DFT (r2SCAN) run on Sr3SiO5 (I4/mcm) finished: mean atomic volume = 14.2 Å3/atom [observed: Sr3SiO5 (P4/ncc): volume = 14.45 Å³/atom (diffraction)]
DFT (r2SCAN) run on LiSiSe2 (P2/m) finished: mean atomic volume = 22.3 Å3/atom
DFT (r2SCAN) run on LaTa3O9 (Pnma) finished: mean atomic volume = 12.2 Å3/atom [observed: volume = 12.11 Å³/atom (diffraction)]
DFT (r2SCAN) run on Sc2B2Cl (P63/mmc) finished: mean atomic volume = 13.1 Å3/atom
DFT (r2SCAN) run on Sc18CsC9 (P-31m) finished: mean atomic volume = 22.2 Å3/atom
DFT (r2SCAN) run on NbHfBa2C2ON (Pmma) finished: mean atomic volume = 17.7 Å3/atom
DFT (r2SCAN) run on Pt6LaSrP2 (P4mm) finished: mean atomic volume = 18.4 Å3/atom
DFT (r2SCAN) run on millerite (NiS) finished: mean atomic volume = 13.9 Å3/atom [observed: volume = 13.96 Å³/atom (diffraction)]